First-principles data

LaSc₃O₆ [No. 54], nonmagnetic calculation by r2SCAN+rVV10 -> V/N 13.2 Å3/atom
Zn₃BN₃ [No. 62] by r2SCAN meta-GGA -> V/N 11.6 Å3/atom
VPt₂Al₃ [No. 12] by r2SCAN meta-GGA -> V/N 14.5 Å3/atom
Th₂TcMn₃ [No. 166] by r2SCAN meta-GGA -> V/N 19.5 Å3/atom
PtSb2S4 [I4cm] by r2SCAN+rVV10 -> V/N 24.5 Å3/atom
InBS₃ [No. 15] by r2SCAN+rVV10 -> V/N 18.3 Å3/atom
Ti₅Mn₂Pd₃ [No. 166] by r2SCAN meta-GGA -> V/N 15.3 Å3/atom
GaNbWS5 [Pm] by r2SCAN+rVV10 -> V/N 18.4 Å3/atom
Ca2La3Ge5 [P63/mmc] by r2SCAN meta-GGA -> V/N 29.0 Å3/atom
Ti3PtP2 [Pmma] by r2SCAN+rVV10 -> V/N 15.6 Å3/atom
Ta₇S₁₂ [No. 12] by r2SCAN+rVV10 -> V/N 18.6 Å3/atom
TiNb₃Be₂B₆ [No. 191] by r2SCAN meta-GGA -> V/N 9.4 Å3/atom
Cu₂Sn₂O₅ [No. 1] by r2SCAN+rVV10 -> V/N 11.5 Å3/atom
Sc₂Ge₅ [No. 74] by r2SCAN meta-GGA -> V/N 20.7 Å3/atom
LiBa₃RuNb₄O₁₅ [No. 2] by r2SCAN meta-GGA -> V/N 13.1 Å3/atom
Au2Hf2O5 [P21/c] by r2SCAN+rVV10 -> V/N 12.5 Å3/atom
Mg₃(BO₃)(CO₃)(OH) [No. 2] by HSE06 hybrid DFT -> V/N 9.2 Å3/atom
ZrTi3Mn4Fe4 [P-4m2] by r2SCAN meta-GGA -> V/N 13.8 Å3/atom
iridium dioxide [No. 60] by r2SCAN+rVV10 -> V/N 10.4 Å3/atom; vs observed: IrO2 (P42/mnm): volume = 10.68 Å³/atom (diffraction)
CaPd₃ [No. 194] by r2SCAN meta-GGA -> V/N 17.3 Å3/atom
AuHfTiO5 [P21/c] by r2SCAN+U -> V/N 12.8 Å3/atom
Mn3RhSi [P213] by r2SCAN meta-GGA -> V/N 13.8 Å3/atom
Ti₂NiBe [No. 59] by r2SCAN meta-GGA -> V/N 13.1 Å3/atom
MnO [P-6m2] by r2SCAN+U -> V/N 17.2 Å3/atom; vs observed: MnO (Fm-3m): volume = 10.98 Å³/atom (diffraction)
YNiO(BO₃) [No. 1] by r2SCAN+U -> V/N 11.2 Å3/atom
vanadium triiodide [No. 193] by r2SCAN+U+rVV10 -> V/N 35.9 Å3/atom
V2SnC MAX phase [P63/mmc] by r2SCAN meta-GGA -> V/N 13.5 Å3/atom
Mn₂IrH₆ [No. 166] by r2SCAN meta-GGA -> V/N 8.0 Å3/atom
Al2Si2O7 [C2/m] by r2SCAN meta-GGA -> V/N 9.8 Å3/atom
Ru4B [P-6m2] by r2SCAN meta-GGA -> V/N 12.2 Å3/atom
Ba₂ZrO₃ [No. 71] by r2SCAN meta-GGA -> V/N 19.2 Å3/atom
BiCuTiO₄ [No. 67] by r2SCAN+rVV10 -> V/N 13.7 Å3/atom